Computed values

We ran PBEsol on Ge₆SiC₅ (space group Cm) (at 4 GPa) and found that its atomic volume is 12.8 Å^3/atom.
We ran SevenNet-0 (machine-learned potential) on CoAu₆Si (space group P4/mmm) (remark: doubtful: it relaxed to a cell whose proportions differ from the given one's by over 8%) and found that its frequency of the highest optical mode at Γ in the computed cell is 194.0 cm-1.
We ran rigid-ion Morse (force field) on TiO₂ (titania) (space group P3₂21) and found that its lowest q = 0 optical phonon frequency ν_opt (minus sign if imaginary) is 24.53 cm-1.
We ran LDA on Mo₂S₂SeTe (space group P3m1) and found that its formation enthalpy is -0.74 eV per atom.
We ran GLLB-SC on Ga₅AlP₆ (space group P3m1) (-1% uniaxial strain along [1-100]) and found that its conduction-band effective mass is 0.33 m_0.
We ran PBE+D3(BJ) on I (elemental iodine) (space group Fmmm) (at 2 GPa) and found that its atomic volume is 36.3 Å^3/atom. As measured, I (Cmce) at ambient pressure has a volume of 41.15 Å³/atom (100 K, diffraction).
When NiSnNb₂O₈ (space group C2/m) (-0.5% biaxial strain in the (001) plane) is calculated with PBE, the maximum first-shell bond length around oxygen is 2.144 Å and the ε_⊥ (normal to the (001) plane) is 0.329 %.
We ran HSE03 on a sheet of MgZnBr4 and found that its E_vac − E_CBM is 3.12 eV.
We ran PBE0@PBE on GaAlO3 (space group Cm) (-0.75% biaxial strain in the (001) plane) and found that its calculated minimum vertical band gap is 5.978 eV. In the lab, GaAlO3 (alloy, R-3c) shows a band gap of 6.45 eV (film, XPS energy-loss onset).
When BaMnPBi (space group I-4m2) (on the lattice of BaMnPSb) is calculated with PBE, the magnetization M is 0.00 μB per atom.
We ran r2SCAN on CuCo₂Pd (space group P4mm) and found that its density of states within about 0.2 eV of the Fermi energy is 0.635 states/eV per atom, its mean magnitude of the group velocity on the Fermi surface is 4.291 10⁵ m/s, its spin polarization near the Fermi level is -53.06 % and its highest spin moment of any atom is 2.058 μB.
We ran SevenNet-0 (machine-learned potential) on MgCuZn (space group Imma) (+3% uniaxial strain along [100]) and found that its atomic volume is 15.5 Å^3/atom.
We ran r2SCAN on Cu₂ZnSnSe₄ (copper zinc tin selenide) (space group I-42m) and found that its formation enthalpy is -0.47 eV per atom. Experiment gives Cu2ZnSnSe4 (I-4) a formation enthalpy of -392 kJ/mol (calorimetry of direct synthesis from the elements).
When TaNb₂PO₁₀ (space group P4mm) is calculated with PBEsol, the D_calc is 3.996 g/cc, the mean NN distance is 1.777 Å, the cell length a is 5.025 Å, the c-axis length is 9.179 Å and the P-site bond length averaged over the 5 nearest neighbours is 1.651 Å.
We ran r2SCAN on HgZnS₂ (space group P6₃mc) (+4.5% shear strain between [1-100] and [0001]) and found that its calculated minimum vertical band gap is 0.801 eV.
We ran PBEsol on CdMnGeO₄ (space group Imma) (+2.4% biaxial strain in the (001) plane) and found that its magnetization M is 0.00 μB per atom.
We ran PBE on CdHgSTe (space group Pmm2) (-0.5% biaxial strain in the (001) plane) and found that its E_strain is 0.248 meV per atom and its mean in-plane stress (negative in compression) is -0.205 GPa.
When MgCdTe₂ (space group R3m) (+1.5% biaxial strain in the (0001) plane) is calculated with LDA, the harmonic average of the effective mass of holes over crystal directions is 0.273 m_0, the E_strain is 3.197 meV per atom and the mean in-plane stress (negative in compression) is 1.082 GPa.
When ZnO (space group F-43m) (-1.5% biaxial strain in the (111) plane) is calculated with Tersoff (force field), the E_strain is 3.739 meV per atom and the mean in-plane stress (negative in compression) is -3.441 GPa.
When InGa₃Se₃S (space group P3m1) is calculated with r2SCAN+rVV10, the harmonic average of the effective mass of holes over crystal directions is 0.339 m_0, the arithmetic mean of the Voigt and Reuss shear moduli is 18.79 GPa, the E_VRH is 46.99 GPa, the C11 is 96.58 GPa and the C12 is 27.96 GPa.
When WS3 (space group P6/mmm) is calculated with PET-OMAD-S (machine-learned potential), the atomic volume is 27.0 Å^3/atom.
We ran rev-vdW-DF2 on SnBi2Te4 (space group I-4m2) (+1% uniaxial strain along [001]) and found that its E_strain is 0.967 meV per atom and its axial stress under uniaxial loading (tensile positive) is 0.806 GPa.
When MoReS₃Se (space group Pmm2) (+1.6% uniaxial strain along [010]) is calculated with rev-vdW-DF2, the maximum first-shell bond length around molybdenum is 2.545 Å and the avg. transverse strain ε_T is -0.138 %.
When CdMg₅O₆ (space group Cm) is calculated with MACE-MPA-0 (machine-learned potential), the formation enthalpy is -2.46 eV per atom.